DFT results

Q: What does vdW-DF-C09 give for the (110) surface plane of Hf3TiC2N2 (space group P4mm) (11.4 Å film)?
A: The work function φ is 3.03 eV.

Q: What does DFT-PBE give for a (110)-cut slab of CoAl (about 8 Å thick)?
A: The work function φ is 4.85 eV.

Q: What does DFT (r2SCAN) give for the (010) surface plane of TaNbCN (space group Cm) (7.5 Å film)?
A: The work function φ is 4.29 eV.

Q: What does PBE+D3(BJ) give for Pb substituting for Ga in a sheet of InGaTe2 (1 in 9)?
A: The work function φ is 4.60 eV.

Q: What does DFT-PBE give for the (110) surface plane of TiNbRu2 (space group Fm-3m) (6.6 Å film)?
A: The work function φ is 4.50 eV.

Task: estimate the DFT (LDA) result for the (100) surface of MgSc2Ga2 (space group P4/mbm) (3.6 Å film).
Answer: work function φ 3.56 eV

Task: estimate the DFT-PBE result for the (100) surface plane of SrCa5 (space group C2/m) (6.5 Å film).
Answer: work function φ 2.76 eV

Task: estimate the DFT-PBEsol result for a (001)-cut slab of Ni (about 9 Å thick, with Fe for the outermost Ni).
Answer: work function φ 4.81 eV

Q: What does rev-vdW-DF2 give for a sheet of Janus PtSSe (space group P3m1) (5 layers) (remark: doubtful)?
A: The work function φ is 4.48 eV.

Task: estimate the DFT-PBEsol result for the (10-10) surface plane of NbReSi (space group P-62m) (5.9 Å film).
Answer: work function φ 4.53 eV

Task: estimate the DFT-PBEsol result for a sheet of NbSe2.
Answer: work function φ 5.57 eV

Task: estimate the PBE+D3 result for F substituting for O in a sheet of SnO (25% F).
Answer: work function φ 2.94 eV

Q: What does DFT (r2SCAN) give for the (001) surface plane of CaBi2 (space group Cmcm) (4.5 Å film)?
A: The work function φ is 3.99 eV.

Task: estimate the DFT-PBEsol result for the (110) surface of YNbPd (space group I4mm) (6.8 Å film).
Answer: work function φ 3.36 eV

Task: estimate the DFT-PBE result for the (001) surface of CrSi (space group P213) (9.1 Å film) (remark: doubtful).
Answer: work function φ 4.35 eV
In experiments on CrSi (P213), the work function is 3.47 eV (298 K).

Task: estimate the DFT (r2SCAN) result for the (110) surface plane of rocksalt NbC (11.0 Å film).
Answer: work function φ 3.80 eV
Measurements on NbC (Fm-3m) find a work function of 4.02 eV (298 K).

Q: What does DFT (LDA) give for the (110) surface of HfZrC2 (space group P4/mmm) (9.3 Å film)?
A: The work function φ is 4.10 eV.

Q: What does DFT-PBEsol give for the (001) surface plane of MnP-type WP (space group Pnma) (9.4 Å film)?
A: The work function φ is 4.89 eV.

Task: estimate the DFT-PBEsol result for the (010) surface plane of Si4CGe3 (space group Cm) (9.2 Å film).
Answer: work function φ 4.85 eV

Q: What does DFT-PBEsol give for the (10-11) surface plane of HfFe6Ge6 (space group P6/mmm) (3.8 Å film) (remark: not the ground state)?
A: The work function φ is 4.60 eV.

Task: estimate the DFT-PBEsol result for a (110)-cut slab of Hf2PtCu (about 9 Å thick).
Answer: work function φ 4.11 eV

Q: What does DFT-PBE give for the (10-10) surface plane of Al2Cu (space group P-3m1) (12.3 Å film)?
A: The work function φ is 4.08 eV.

Task: estimate the DFT (r2SCAN) result for Br substituting for Te in a sheet of Sc4SSe3Te2 (1 in 4) (remark: doubtful).
Answer: work function φ 5.26 eV

Q: What does DFT-PBE give for a two-dimensional crystal of 2H-TaS2 (5 layers)?
A: The work function φ is 5.97 eV.
Experimentally, TaS2 (P63/mmc) has a work function of 5.6 eV.

Q: What does DFT-PBE give for the (110) surface plane of L10 NiZn (space group P4/mmm) (7.7 Å film)?
A: The work function φ is 4.48 eV.

Q: What does DFT-PBEsol give for the (100) surface of Zr2SiGe (space group Pmn21) (3.8 Å film)?
A: The work function φ is 3.94 eV.

Q: What does DFT-PBE give for a (110)-cut slab of Au (about 9 Å thick)?
A: The work function φ is 4.97 eV.

Q: What does DFT-PBEsol give for the (110) surface of MoN (space group I4/mmm) (8.0 Å film)?
A: The work function φ is 3.83 eV.
Experimentally, MoN (phase not stated) has a work function of 5.33 eV (capacitor top electrode material).

Task: estimate the vdW-DF-cx result for a two-dimensional crystal of NbSSe (remark: doubtful).
Answer: work function φ 5.96 eV

Task: estimate the PBE+D3 result for a (11-20)-cut slab of Si5C (about 7 Å thick ({110} on the underlying cubic axes), with Sn for the outermost Si).
Answer: work function φ 4.19 eV

Task: estimate the optB88-vdW result for a two-dimensional crystal of Ni2SeTe (space group R3m) (3 layers) (remark: doubtful).
Answer: work function φ 4.97 eV

Q: What does r2SCAN+D4 give for the (001) surface of SrSi2 (space group P4332) (9.7 Å film)?
A: The work function φ is 3.58 eV.